{"formula": "ordered CdTe0.125Se0.875", "sg": "No. 156", "xc": "r²SCAN", "hole effective mass mh* harmonically averaged over directions [m0]": 0.254}
{"formula": "(11-20) C2 Mo1 Si1 surface", "sg": "No. 186", "case": "thickness t = 4.7 Å", "xc": "rev-vdW-DF2", "remark": "doubtful: it includes the strain energy of another functional's geometry", "surface energy γ [J/m2]": 2.03}
{"formula": "CaAl2Si2", "sg": "P-3m1", "experimental value": "volume = 21.11 Å³/atom (diffraction)", "xc": "MACE-MPA-0 (machine-learned potential)", "V/N [Å3/atom]": 21.0}
{"formula": "Hf1 S4 Sn1", "sg": "No. 74", "case": "neutral interstitial H, 24-atom cell, chemical potentials of the pure elements", "xc": "GGA-PBE", "E_form [eV]": 0.00}